First-principles data

N12-SX predicts that SrHOI (P63mc, hexagonal) (ε_biax = -2% in the (0001) plane) has a calculated smallest direct gap of 4.609 eV.

DFT (PBEsol) predicts that AgSn2 (C2/m, monoclinic) has an electronic density of states near the Fermi level (within about 0.2 eV) of 0.401 states/eV per atom, a direction-averaged ωp of 7.150 eV and a product of resistivity and electron mean free path, averaged over directions of 10.72 10⁻¹⁶ Ω m².

RPA@r2SCAN predicts that InGaAlBP4 (I-4, tetragonal) has a formation energy per atom of -0.40 eV per atom.

PET-MAD-S 1.6 (machine-learned potential) predicts that Zr6CuIn (Pm-3, cubic) has a bulk modulus B of 99 GPa.

QSGW gives Sc2AlN3 (I4/mmm, tetragonal) (+0.75% [001] uniaxial strain) a calculated smallest direct gap of 1.988 eV.

SCAN0 gives Rb2LiIrO6 (Fm-3m, cubic) an onset of the high-absorption region (α ≥ 10/μm) of 2.673 eV, a R(589 nm) of 28.04 %, a n(589 nm) of 3.250, an extinction coefficient k at 589 nm of 0.055, a n(193 nm) of 1.415 and an extinction coefficient k at 193 nm of 0.000.

DFT (PBEsol) predicts that In2Al2P3As (R3m, rhombohedral) (ε_biax = +1.5% in the (0001) plane) has a calculated band-gap energy of 0.81 eV.

PET-MAD-S 1.6 (machine-learned potential) gives RbCdYCl6 (P312, trigonal) a bulk modulus B of 15 GPa.

hybrid DFT (HSE06) gives Cs2CuAuBr6 (I4/mmm, tetragonal) a formation energy per atom of -1.08 eV per atom.

r2SCAN+D3(BJ) gives aluminium monotelluride (AlTe) (R3m, rhombohedral) (external pressure of 8 GPa) a V/N of 26.1 Å³ per atom.

DFT (PBEsol) gives Ti3Pt3Ge2C (I-4m2, tetragonal) a wavenumber of the lowest-lying optical phonon at the Brillouin zone centre (negative if imaginary) of 66.71 1/cm.

r2SCAN+D3(BJ) predicts that Ta4TeSe7 (P3m1, trigonal) (remark: doubtful: the cell and its end members may not have kept one structure) has an energy relative to the composition-weighted average of TaSe2 and TaTe2 in their P-3m1 forms of 6.862 meV atom⁻¹.

DFT (r2SCAN) gives cubic barium difluoride (Fm-3m, cubic) (ε_biax = +1.6% in the (110) plane) a V/N of 20.1 Å³ per atom. Experimentally, unstrained BaF2 (Fm-3m) has a volume of 19.86 Å³/atom (diffraction).

BEEF-vdW gives rhombohedral lanthanum iron oxide (remark: doubtful) a formation energy per atom of -2.45 eV per atom. Experiment gives LaFeO3 (Pnma) a formation enthalpy of -1374 kJ/mol (298 K).

hybrid DFT (HSE06) predicts that rock salt hafnium(III) nitride (Fm-3m, cubic) (uniaxial [111] strain of +2.4%, laterally clamped) has a calculated band-gap energy of 0.00 eV. When unstrained HfN (Fm-3m) is measured, the band gap is 0 eV (a metal, no gap).

PET-OMAD-S (machine-learned potential) gives ZrGaTl2 (I4/mmm, tetragonal) a Hill-averaged shear modulus GH of 44.97 GPa, a Hill-averaged Young's modulus of 114.7 GPa, an elastic modulus C11 of 134.2 GPa, an elastic modulus C12 of 84.40 GPa, an elastic modulus C13 of 49.01 GPa and an elastic modulus C33 of 136.7 GPa.